Simulation summary

At the HSE level, CaC₂ (calcium carbide) (I4/mmm, no. 139) shows an average volume per atom of 16.0 Å³/atom. Experimentally, CaC2 (P-1) has a volume of 16.32 Å³/atom (diffraction). At the revPBE+D3 level, AuCl₃ (gold(III) chloride) (P2₁/c, no. 14) shows a lattice constant a of 6.430 Å, a lattice parameter b of 10.986 Å, a unit cell dimension c of 6.343 Å and a unit cell parameter beta of 112.24 °. As measured, it has a = 6.57, b = 11.04, c = 6.44 Å (X-ray cell quoted from Acta Cryst. 11, on the paper's own axes). According to PBE+D3, Heusler Pd₂TiSn has an average volume per atom of 16.3 Å³/atom. At the optB86b-vdW level, R-phase bismuth ferrite shows a lattice constant a of 5.581 Å and a unit cell dimension c of 13.728 Å. Experiment gives it a = 5.579, c = 13.869 Å (298 K, diffraction). At the r²SCAN-L level, CaMg2 (P63/mmc) shows a lattice constant a of 6.174 Å and a unit cell dimension c of 9.932 Å. As measured, it has a = 6.23, c = 10.12 Å (C14). At the PBE0 level, Ag₃CuS₂ (I4₁/amd, no. 141) shows a lattice constant a of 8.908 Å and a unit cell dimension c of 11.605 Å. Experiment gives it a = 8.633, c = 11.743 Å (jalpaite). According to r²SCAN, hexagonal Mn5Si3 (P63/mcm) has an average volume per atom of 12.6 Å³/atom. As measured, it has a volume of 12.44 Å³/atom (diffraction). According to PBE+D3, Ba₃InS₄Cl (I4/mcm, no. 140) has an average volume per atom of 27.6 Å³/atom. Experimentally, Ba3InS4Cl (I4/mcm) has a volume of 27.93 Å³/atom (296 K, diffraction). According to r²SCAN+rVV10, LaNi (Cmcm, no. 63) has an average volume per atom of 22.3 Å³/atom. At the r²SCAN, corrected for spin-orbit coupling level, 6H-perovskite Ba₃ZnSb₂O₉ shows a calculated band gap Eg of 3.09 eV. At the r²SCAN0 level, K₂ReH₉ (potassium nonahydridorhenate) (P6̄2m, no. 189) (at the r2SCAN geometry) shows a calculated band gap Eg of 7.41 eV. At the PBE0 level, B20 PdGa shows a lattice constant a of 4.910 Å. In experiments on it, a = 4.88 Å (FeSi type (B20)). According to GGA-PBEsol, α-ThC2 (C2/c) has an average volume per atom of 15.1 Å³/atom. In experiments on it, the volume is 14.69 Å³/atom (diffraction). According to HSE06+D3, OsSb2 (Pnnm) has a lattice constant a of 5.880 Å, a lattice parameter b of 6.617 Å and a unit cell dimension c of 3.149 Å. In experiments on it, a = 5.938, b = 6.696, c = 3.204 Å (298 K, diffraction, on the paper's own axes). At the GGA-PBE level, cubic cobalt diselenide shows a lattice constant a of 5.851 Å. Measurements on it find a = 5.857 Å (pyrite). At the HSE level, alpha-bismuth triborate shows a polycrystalline shear modulus G of 28.8 GPa, a polycrystalline Young's modulus E of 73.0 GPa, an effective isotropic Poisson ratio of 0.268, an elastic modulus C11 of 186 GPa, an elastic modulus C12 of 70.2 GPa and an elastic modulus C13 of 62.8 GPa.